Calculated properties

[PBEsol+DMFT] VHfCr2N4 [R3m, rhombohedral]: largest lasting moment of a d shell in the paramagnet = 2.496 μB, largest instantaneous moment of a d shell = 2.808 μB
[hybrid DFT (HSE06)] K2Cu2STe [Amm2]: mean electron mass = 0.39 electron masses
[DFT (PBEsol)] NiPt2Ta [Pmmn, orthorhombic]: density of states within about 0.2 eV of the Fermi level = 0.513 states/eV per atom, shear modulus (Hill average) = 105.2 GPa, Young's modulus (Hill average) = 280.3 GPa, Poisson's ratio (Hill average) = 0.332, longitudinal speed of sound in a polycrystal = 4.781 km/s, transverse speed of sound in a polycrystal = 2.397 km/s
[MACE-MPA-0 (machine-learned potential)] layered CrLiO2, uniaxial strain ∥ [0001]: +1.6% (remark: not the ground state; without LO-TO splitting): top optical phonon = 509 cm⁻¹ [measured: unstrained CrLiO2 (R-3m): highest zone-centre phonon = 589 cm⁻¹ (powder, Raman scattering at ambient conditions)]
[DFT (r2SCAN)] NiGeO3 [R32, rhombohedral]: bulk modulus = 226 GPa
[HSE06+D3] SiCl4 [I-43m, cubic], pressure: 1.5 GPa: theoretical band gap = 7.20 eV
[GFN1-xTB (tight binding)] ramsdellite-type TiO2, -1% equibiaxial strain in (100): energy relative to the unstrained cell = 1.499 meV/atom, mean in-plane stress, positive in tension = -2.470 GPa
[DSH] GeBi2Te4 [R-3m, rhombohedral], (10-10) plane strained biaxially by +2%, remaining dimensions unchanged: theoretical band gap = 0.98 eV [measured: unstrained GeBi2Te4 (R-3m): band gap = 0.2 eV (0 K)]
[hybrid DFT (HSE06)] LuCuTe2 [R-3m, rhombohedral]: mean electron mass = 0.27 electron masses
[DFT (PBEsol)] Cd6HgZn3S2Te8 [P1, triclinic]: energy of formation = -0.39 eV per atom
[DFT (r2SCAN)] Hg3Cd2Se2TeS2 [Pm, monoclinic], pressure: 3 GPa (remark: doubtful: the gap is so narrow that the bands may be crossed or inverted): theoretical smallest direct gap = 0.040 eV
[DFT (r2SCAN)] BiFeO4 [I41md, tetragonal] (remark: doubtful: a missing or small moment may come from starting with too little spin, or none): net moment = 0.52 μB per atom
[r2SCAN+SOC] Sn4CdS2Te3 [I4/mmm, tetragonal] (remark: doubtful: it includes the strain energy of another functional's geometry): energy of formation = -0.29 eV per atom
[r2SCAN+rVV10] CdMg4Se3Te2 [Cm]: energy of formation = -1.15 eV per atom
[DFT (PBEsol)] CrAu6In [P4/mmm], spins alternating (001) planes: net moment = 0.00 μB per atom
[DFT (PBEsol)] TlScO2 [Ima2]: hole mass (harmonic mean over directions) = 1.293 m_e
[DFT-LDA] BaPbTeO6 [P312]: theoretical band gap = 1.81 eV
[DFT (PBEsol)] hcp Cd, pressure: 3 GPa (remark: doubtful: the k-mesh, or the interpolation on it, may be too coarse): volume = 19.9 Å³ per atom [measured: Cd (P63/mmc) at ambient pressure: volume = 21.59 Å³/atom (diffraction)]
[vdW-DF-C09] Ba3SrPo4 [Pm-3m]: energy of formation = -1.67 eV per atom
[hybrid DFT (HSE06)] RuTa7 [Im-3m, cubic] (remark: without LO-TO splitting): top optical phonon = 181 cm⁻¹
[rev-vdW-DF2] SbAlBr6 [C2/m, monoclinic]: volume = 33.8 Å³ per atom
[DFT (r2SCAN)] Cs2TeCl2Br4 [I4/mmm]: hole mass (harmonic mean over directions) = 1.447 m_e
[MGGAC] Ga2Co2Sc [I4/mmm, tetragonal], with the lattice vectors of YCo2Ga2: density of states within about 0.2 eV of the Fermi level = 0.530 states/eV per atom
[r2SCAN+D3(BJ)] Zr3SnS4Se4 [P3m1, trigonal]: density of states within about 0.4 eV of the Fermi level = 0.136 states/eV per atom
[MACE-MPA-0 (machine-learned potential)] MnNiCa3O6 [R-3c, rhombohedral], -1.2% equibiaxial strain in (11-20) (remark: not the ground state): energy relative to the unstrained cell = 2.647 meV/atom, mean in-plane stress, positive in tension = -3.044 GPa
[BEEF-vdW] Cu7Co [P2/m, monoclinic] (remark: doubtful: it includes the strain energy of another functional's geometry): energy of formation = 0.10 eV per atom
[OFR2] AlCu3Ir4 [I4/mmm, tetragonal]: density of states within about 0.2 eV of the Fermi level = 1.324 states/eV per atom
[DFT (r2SCAN)] ZnBi2O4 [C2/m] (remark: doubtful): mean electron mass = 0.73 electron masses
[DFT (PBEsol)] Mo3B4 [Immm, orthorhombic]: elastic Debye temperature = 757.2 K
[DFT (PBEsol)] Cu3Pt2Co2 [C2/m, monoclinic], +0.75% equibiaxial strain in (001): longest distance from Cu to its first shell of neighbours = 2.732 Å, strain normal to the (001) plane = -0.695 %
[rVV10] C2H8FN4O4P [Cc], -1.6% uniaxial strain along [001]: theoretical band gap = 4.87 eV
[r2SCAN+rVV10+SOC] 1T-NbSe2: density of states within about 0.2 eV of the Fermi level = 0.593 states/eV per atom, mean Fermi velocity = 4.593 10⁵ m/s